First-principles data

Task: estimate the mBEEF result for hexagonal molybdenum phosphide.
Answer: calculated VBM–CBM gap 0.00 eV
Experiment gives it a band gap of 0 eV (a metal, no gap).

Q: What does DFT-PBEsol give for MgMoRh2 [P4/mmm]?
A: The heat of formation is -0.31 eV atom⁻¹.

Task: estimate the DFT (LDA) result for SnTe2 [P-3m1].
Answer: lowest optical phonon frequency at Γ (imaginary shown as negative) 106.7 1/cm

Task: estimate the r²SCAN+D3(BJ) result for Pt4S2Se5Te [P3m1] (remark: without LO-TO splitting).
Answer: highest Γ-point phonon frequency 313 1/cm

Q: What does DFT-r2SCAN give for Pb5SSe3Te [I4mm] (-1.5% uniaxial deformation along [001])?
A: The elastic strain energy is 1.202 meV atom⁻¹ and the σ_uniaxial (tensile > 0) is -0.828 GPa.

Task: estimate the DFT-HSE06 result for YInGa [P3m1] (remark: doubtful: it relaxed to a cell whose proportions differ from the given one's by over 8%).
Answer: lowest optical phonon frequency at Γ (imaginary shown as negative) 81.89 1/cm

Q: What does DFT-r2SCAN give for Cr2InGaO6 [Pm] (at the lattice parameters of Mo2InGaO6)?
A: The calculated VBM–CBM gap is 0.41 eV.

Task: estimate the PET-MAD-S 1.6 (machine-learned potential) result for Zr4V4SiGe3 [I4mm].
Answer: Hill shear modulus 51.16 GPa, Hill Young's modulus EH 136.3 GPa, elastic modulus C11 278.3 GPa, elastic modulus C12 37.70 GPa, elastic modulus C13 79.05 GPa and elastic modulus C33 268.7 GPa

Q: What does DFT-PBEsol give for YO [P63/mmc]?
A: The ρph(300 K) in the ab plane is 42.36 μΩ-cm, the 300 K lattice-scattering resistivity along c is 11.04 μΩ-cm, the dimensionless electron–phonon coupling λel-ph is 0.373 and the average distance an electron travels between collisions at 300 K is 6.893 nm.

Task: estimate the mBEEF result for ZrTiMoN3 [P312].
Answer: cell volume per atom 10.6 Å^3/atom

Task: estimate the DFT-HSE06 result for Y3Co2Ga [P4/mmm].
Answer: near-Fermi-level density of states (DOS, window half-width ≈ 0.2 eV) 0.418 states/eV per atom, Hill shear modulus 52.36 GPa, Hill Young's modulus EH 125.0 GPa, elastic modulus C11 134.5 GPa, elastic modulus C12 29.12 GPa and elastic modulus C13 38.11 GPa

Q: What does MGGAC give for MgZn3S4 [P-43m]?
A: The calculated minimum direct band gap is 3.581 eV.
Experimentally, Zn0.75Mg0.25S (alloy, P63mc) has a band gap of 3.95 eV (film, 300 K, optical transmission).

Task: estimate the r²SCANh result for MgLuNS [P4/mmm].
Answer: calculated minimum direct band gap 2.024 eV

Task: estimate the SevenNet-0 (machine-learned potential) result for MnFe2S4 [C2/m].
Answer: Hill shear modulus 94.01 GPa, Hill Young's modulus EH 250.1 GPa, highest phonon frequency at q = 0 for the cell used in the calculation 729.5 1/cm, ν_VRH 0.330, polycrystalline longitudinal sound velocity 7.972 km s⁻¹ and aggregate shear-wave velocity VS 4.016 km s⁻¹

Task: estimate the PBEsol+D3(BJ) result for Au2Al2Se3S [Pm] (remark: doubtful: it relaxed to a cell whose proportions differ from the given one's by over 8%).
Answer: heat of formation -0.49 eV atom⁻¹

Task: estimate the DFT (LDA) result for Mn2OSe [Fdd2].
Answer: total magnetic moment per atom 0.00 μ_B/atom

Q: What does BLYP give for Y2Zn6Sn [P-3m1]?
A: The near-Fermi-level density of states (DOS, window half-width ≈ 0.2 eV) is 0.635 states/eV per atom.

Task: estimate the DFT-r2SCAN result for InGa2P2Sb [Imm2] (-0.75% uniaxial strain along [010]).
Answer: cell volume per atom 24.6 Å^3/atom

Q: What does DFT-HSE06 give for In5Ga2As3Sb4 [R3m]?
A: The calculated VBM–CBM gap is 0.00 eV.

Q: What does DFT-r2SCAN give for CdSiF6 [Fm-3m] (at p = 16 GPa)?
A: The cell volume per atom is 13.0 Å^3/atom.

Task: estimate the DFT (LDA) result for KScO2 [P63/mmc].
Answer: calculated VBM–CBM gap 3.60 eV

Task: estimate the DFT-PBEsol result for Mg5CdS2Se2Te2 [P1].
Answer: lowest optical phonon frequency at Γ (imaginary shown as negative) 43.33 1/cm, average high-frequency dielectric constant 5.295 and long-wavelength index of refraction (isotropic average) 2.301

Q: What does DFT-PBEsol give for Mg2AuIn [Fm-3m] (remark: without LO-TO splitting)?
A: The highest Γ-point phonon frequency is 217 1/cm.

Q: What does PET-MAD-S 1.6 (machine-learned potential) give for CaMg2As2 [P-3m1]?
A: The heat of formation is -1.14 eV atom⁻¹.